r²SCAN run on Bi2O3 (bismuth sesquioxide) in Fdd2, orthorhombic finished: bulk modulus K = 27 GPa [experiment: Bi2O3 (alpha, monoclinic, P21/c): bulk modulus = 85.4 GPa (powder, 300 K, high-pressure synchrotron XRD)]